Crystal  Symmetry  Case  Method  Remark  Result  measured
chalcopyrite MgSiAs2  I-42d  -  revPBE+D3  -  polycrystalline shear modulus in the Voigt-Reuss-Hill approximation 25.67 GPa; Hill-averaged Young's modulus 67.81 GPa; C$_{11}$ 99.37 GPa; C$_{12}$ 40.76 GPa; C$_{13}$ 56.32 GPa  -
rock-salt LaSb  -  -  PET-OMat-S (machine-learned potential)  -  polycrystalline shear modulus in the Voigt-Reuss-Hill approximation 26.27 GPa; Hill-averaged Young's modulus 66.96 GPa; C$_{11}$ 120.3 GPa; C$_{12}$ 14.11 GPa; C$_{44}$ 15.70 GPa  -
CdHgZnSe$_3$  P3m1, no. 156  -  Stillinger-Weber (force field)  -  polycrystalline shear modulus in the Voigt-Reuss-Hill approximation 24.88 GPa; Hill-averaged Young's modulus 65.17 GPa; C$_{11}$ 100.3 GPa; C$_{12}$ 42.14 GPa; C$_{13}$ 35.27 GPa; C$_{33}$ 89.50 GPa  -
Sn$_5$Ge$_7$  C2, no. 5  -  MACE-MPA-0 (machine-learned potential)  -  polycrystalline shear modulus in the Voigt-Reuss-Hill approximation 16.15 GPa; Hill-averaged Young's modulus 42.61 GPa; Voigt-Reuss-Hill Poisson ratio ν$_{VRH}$ 0.319; hardness (Vickers, empirical estimate) 2.438 GPa; longitudinal wave speed c$_L$ in a polycrystal 3.204 km s⁻¹; polycrystalline shear wave velocity 1.651 km s⁻¹  -
Pt$_3$PdGeSi$_3$  Pm, no. 6  -  MACE-MPA-0 (machine-learned potential)  -  polycrystalline shear modulus in the Voigt-Reuss-Hill approximation 60.54 GPa; Hill-averaged Young's modulus 162.2 GPa  -
BaLi$_9$Co$_2$  P6/mmm, no. 191  -  MACE-MPA-0 (machine-learned potential)  -  polycrystalline shear modulus in the Voigt-Reuss-Hill approximation 10.34 GPa; Hill-averaged Young's modulus 26.01 GPa; C$_{11}$ 43.60 GPa; C$_{12}$ 13.39 GPa; C$_{13}$ 10.74 GPa; C$_{33}$ 18.71 GPa  -
BaEuAl$_8$  Cmmm, no. 65  -  PET-OMat-S (machine-learned potential)  -  polycrystalline shear modulus in the Voigt-Reuss-Hill approximation 27.04 GPa; Hill-averaged Young's modulus 69.55 GPa  -
In$_3$As$_2$Sb  P3m1, no. 156  -  PBEsol  -  polycrystalline shear modulus in the Voigt-Reuss-Hill approximation 23.30 GPa; Hill-averaged Young's modulus 60.51 GPa; C$_{11}$ 85.15 GPa; C$_{12}$ 34.81 GPa; C$_{13}$ 29.35 GPa; C$_{33}$ 93.50 GPa  -
Sr$_2$ZrTiO$_6$  Amm2, no. 38  starting from the Amm2 structure  MACE-MPA-0 (machine-learned potential)  -  polycrystalline shear modulus in the Voigt-Reuss-Hill approximation 46.58 GPa; Hill-averaged Young's modulus 124.1 GPa; Voigt-Reuss-Hill Poisson ratio ν$_{VRH}$ 0.332; longitudinal wave speed c$_L$ in a polycrystal 6.124 km s⁻¹; polycrystalline shear wave velocity 3.073 km s⁻¹; Θ$_D$ (elastic) 427.7 K  -
LaAl$_3$C$_3$  P6$_3$/mmc, no. 194  -  PET-MAD-S 1.6 (machine-learned potential)  -  polycrystalline shear modulus in the Voigt-Reuss-Hill approximation 114.3 GPa; Hill-averaged Young's modulus 269.4 GPa; C$_{11}$ 286.1 GPa; C$_{12}$ 63.61 GPa; C$_{13}$ 63.79 GPa; C$_{33}$ 299.5 GPa  -
GaAs  -  -  PET-OMat-S (machine-learned potential)  -  polycrystalline shear modulus in the Voigt-Reuss-Hill approximation 38.34 GPa; Hill-averaged Young's modulus 94.53 GPa; C$_{11}$ 95.18 GPa; C$_{12}$ 40.85 GPa; C$_{44}$ 48.30 GPa  shear modulus = 46.6 GPa, Young's modulus = 120.4 GPa (zincblende, isotropic polycrystal average), C11 = 118.8 GPa (zinc blende), C12 = 53.8 GPa (cubic, single crystal), C44 = 60 GPa
Ga2Al2AsSb3  P-4m2  -  MACE-MPA-0 (machine-learned potential)  -  polycrystalline shear modulus in the Voigt-Reuss-Hill approximation 26.44 GPa; Hill-averaged Young's modulus 68.12 GPa; C$_{11}$ 94.61 GPa; C$_{12}$ 23.76 GPa; C$_{13}$ 42.79 GPa; C$_{33}$ 75.13 GPa  -
GaN  -  -  GFN1-xTB (tight binding)  -  polycrystalline shear modulus in the Voigt-Reuss-Hill approximation 52.92 GPa; Hill-averaged Young's modulus 134.4 GPa; C$_{11}$ 175.6 GPa; C$_{12}$ 64.42 GPa; C$_{13}$ 49.41 GPa; C$_{33}$ 201.2 GPa  shear modulus = 118 GPa, Young's modulus = 308 GPa (single crystal), C11 = 390 GPa (wurtzite), C12 = 145 GPa (298 K), C13 = 106 GPa (wurtzite), C33 = 398 GPa (wurtzite, single crystal, bulk)
MnTi$_2$SnO$_6$  R3, no. 146  -  SevenNet-0 (machine-learned potential)  -  polycrystalline shear modulus in the Voigt-Reuss-Hill approximation 40.65 GPa; Hill-averaged Young's modulus 109.6 GPa; C$_{11}$ 223.4 GPa; C$_{12}$ 118.8 GPa; C$_{13}$ 77.82 GPa; C$_{33}$ 137.5 GPa  -
MnHfO$_3$  R3c, no. 161  -  MACE-MPA-0 (machine-learned potential)  not the ground state  polycrystalline shear modulus in the Voigt-Reuss-Hill approximation 69.59 GPa; Hill-averaged Young's modulus 183.8 GPa; C$_{11}$ 294.6 GPa; C$_{12}$ 146.7 GPa; C$_{13}$ 121.4 GPa; C$_{33}$ 204.3 GPa  -
MgHgAl$_4$O$_8$  F$\bar{4}$3m, no. 216  -  MACE-MPA-0 (machine-learned potential)  -  polycrystalline shear modulus in the Voigt-Reuss-Hill approximation 70.83 GPa; Hill-averaged Young's modulus 186.5 GPa; C$_{11}$ 228.5 GPa; C$_{12}$ 140.0 GPa; C$_{44}$ 97.11 GPa; Voigt-Reuss-Hill Poisson ratio ν$_{VRH}$ 0.317  -
Ta2NbN3  P-6  -  PET-OMat-S (machine-learned potential)  -  polycrystalline shear modulus in the Voigt-Reuss-Hill approximation 173.8 GPa; Hill-averaged Young's modulus 436.8 GPa; C$_{11}$ 500.8 GPa; C$_{12}$ 214.7 GPa; C$_{13}$ 159.9 GPa; C$_{33}$ 622.7 GPa  -
WMoSe$_6$  P4/mmm, no. 123  -  PET-MAD-S 1.6 (machine-learned potential)  -  polycrystalline shear modulus in the Voigt-Reuss-Hill approximation 25.07 GPa; Hill-averaged Young's modulus 67.76 GPa; C$_{11}$ 109.9 GPa; C$_{12}$ 92.60 GPa; C$_{13}$ 26.19 GPa; C$_{33}$ 174.1 GPa  -
InGaP$_2$  P3m1, no. 156  -  PET-OMat-S+D3(BJ) (machine-learned potential)  -  polycrystalline shear modulus in the Voigt-Reuss-Hill approximation 37.08 GPa; Hill-averaged Young's modulus 94.67 GPa; C$_{11}$ 119.7 GPa; C$_{12}$ 50.13 GPa; C$_{13}$ 35.09 GPa; C$_{33}$ 157.0 GPa  -
Ca$_2$Mn$_2$N  P4/mmm, no. 123  -  PET-OMat-S (machine-learned potential)  -  polycrystalline shear modulus in the Voigt-Reuss-Hill approximation 27.24 GPa; Hill-averaged Young's modulus 67.44 GPa; ω$_{max}$(Γ) of the simulation cell 594.1 cm^-1; Voigt-Reuss-Hill Poisson ratio ν$_{VRH}$ 0.238; longitudinal wave speed c$_L$ in a polycrystal 4.749 km s⁻¹; polycrystalline shear wave velocity 2.785 km s⁻¹  -
YScAl2As4  R-3m  -  PET-OMAD-S (machine-learned potential)  -  polycrystalline shear modulus in the Voigt-Reuss-Hill approximation 44.06 GPa; Hill-averaged Young's modulus 112.8 GPa; C$_{11}$ 147.9 GPa; C$_{12}$ 55.76 GPa; C$_{13}$ 55.97 GPa; C$_{33}$ 140.1 GPa  -
SrCaZr$_2$O$_6$  P4/mmm, no. 123  -  rigid-ion Morse (force field)  -  polycrystalline shear modulus in the Voigt-Reuss-Hill approximation 98.65 GPa; Hill-averaged Young's modulus 251.0 GPa; C$_{11}$ 415.0 GPa; C$_{12}$ 68.59 GPa; C$_{13}$ 67.55 GPa; C$_{33}$ 415.5 GPa  -
ScInN$_2$  P4/mmm, no. 123  -  PET-MAD-S 1.6 (machine-learned potential)  -  polycrystalline shear modulus in the Voigt-Reuss-Hill approximation 125.2 GPa; Hill-averaged Young's modulus 309.4 GPa; C$_{11}$ 390.5 GPa; C$_{12}$ 75.39 GPa; C$_{13}$ 124.8 GPa; C$_{33}$ 324.7 GPa  -
V$_4$FeS$_8$  F$\bar{4}$3m, no. 216  -  SevenNet-0 (machine-learned potential)  -  polycrystalline shear modulus in the Voigt-Reuss-Hill approximation 33.69 GPa; Hill-averaged Young's modulus 87.68 GPa; C$_{11}$ 117.3 GPa; C$_{12}$ 51.68 GPa; C$_{44}$ 34.29 GPa; Voigt-Reuss-Hill Poisson ratio ν$_{VRH}$ 0.301  -
Ta$_2$ReMoP$_4$  Pmm2, no. 25  -  PET-OMAD-S (machine-learned potential)  -  polycrystalline shear modulus in the Voigt-Reuss-Hill approximation 109.0 GPa; Hill-averaged Young's modulus 280.1 GPa; Voigt-Reuss-Hill Poisson ratio ν$_{VRH}$ 0.285; longitudinal wave speed c$_L$ in a polycrystal 5.766 km s⁻¹; polycrystalline shear wave velocity 3.164 km s⁻¹; Θ$_D$ (elastic) 429.3 K  -
SnGe$_2$C$_3$  Cm, no. 8  -  PET-MAD-S 1.6 (machine-learned potential)  -  polycrystalline shear modulus in the Voigt-Reuss-Hill approximation 123.3 GPa; Hill-averaged Young's modulus 295.2 GPa; ω$_{max}$(Γ) of the simulation cell 756.4 cm^-1; configurational energy (Imm2 ordering taken as zero) 18.54 meV atom⁻¹  -
Al4P3As  Cm  -  GFN1-xTB (tight binding)  -  polycrystalline shear modulus in the Voigt-Reuss-Hill approximation 35.96 GPa; Hill-averaged Young's modulus 92.02 GPa; Voigt-Reuss-Hill Poisson ratio ν$_{VRH}$ 0.279; hardness (Vickers, empirical estimate) 5.431 GPa; longitudinal wave speed c$_L$ in a polycrystal 6.631 km s⁻¹; polycrystalline shear wave velocity 3.670 km s⁻¹  -
cubic GeTe  Fm-3m  -  LDA  -  polycrystalline shear modulus in the Voigt-Reuss-Hill approximation 48.40 GPa; Hill-averaged Young's modulus 114.6 GPa; C$_{11}$ 186.0 GPa; C$_{12}$ -2.38 GPa; C$_{44}$ 29.93 GPa; Voigt-Reuss-Hill Poisson ratio ν$_{VRH}$ 0.184  GeTe (R3m): shear modulus = 20 GPa (resonant ultrasound spectroscopy at room temperature), Poisson's ratio = 0.27 (resonant ultrasound spectroscopy at room temperature); GeTe (rhombohedral, R3m): Young's modulus = 58.5 GPa (ceramic, 300 K, derived from ultrasonic sound velocities)
Cd$_4$HgS$_5$  I$\bar{4}$, no. 82  -  MACE-MPA-0 (machine-learned potential)  -  polycrystalline shear modulus in the Voigt-Reuss-Hill approximation 14.57 GPa; Hill-averaged Young's modulus 39.88 GPa; C$_{11}$ 66.10 GPa; C$_{12}$ 40.07 GPa; C$_{13}$ 46.10 GPa; C$_{33}$ 59.97 GPa  -
zinc-blende SiGe  F$\bar{4}$3m, no. 216  -  GFN1-xTB (tight binding)  -  polycrystalline shear modulus in the Voigt-Reuss-Hill approximation 39.08 GPa; Hill-averaged Young's modulus 100.1 GPa; energy difference ΔE with respect to the Imm2 phase 12.37 meV atom⁻¹; Voigt-Reuss-Hill Poisson ratio ν$_{VRH}$ 0.281; hardness (Vickers, empirical estimate) 5.900 GPa  -
FePtNi$_2$  P3m1, no. 156  -  MACE-MPA-0 (machine-learned potential)  -  polycrystalline shear modulus in the Voigt-Reuss-Hill approximation 72.40 GPa; Hill-averaged Young's modulus 193.2 GPa; C$_{11}$ 310.3 GPa; C$_{12}$ 166.2 GPa; C$_{13}$ 118.7 GPa; C$_{33}$ 324.8 GPa  -
MgGeN2  P3m1  -  PBEsol  -  polycrystalline shear modulus in the Voigt-Reuss-Hill approximation 70.85 GPa; Hill-averaged Young's modulus 181.9 GPa; C$_{11}$ 253.9 GPa; C$_{12}$ 100.1 GPa; C$_{13}$ 69.94 GPa; C$_{33}$ 275.0 GPa  -